We ran PET-OMat-S (machine-learned potential) on trigonal GaScN2 (11-20) (P3m1) (6.7 Å thick) and found that its surface energy σ is 1.31 J/m². We ran PBEsol on oxygen-site nitrogen (next to 2 Ge and 1 Si) in tetragonal GeSiO4 (P-42_1m) (x_N = 12.5%) (remark: doubtful) and found that its largest single-site spin moment (m_max) is 0.529 μ_B. We ran PET-OMat-S (machine-learned potential) on B1 gallium nitride and found that its volume per atom is 9.8 Å³/atom. Experimentally, GaN (P63mc) has a volume of 11.52 Å³/atom (diffraction). We ran PBE on orthorhombic FeVB2 (010) (Amm2) (7.5 Å thick) and found that its E_vac − E_F is 4.44 eV.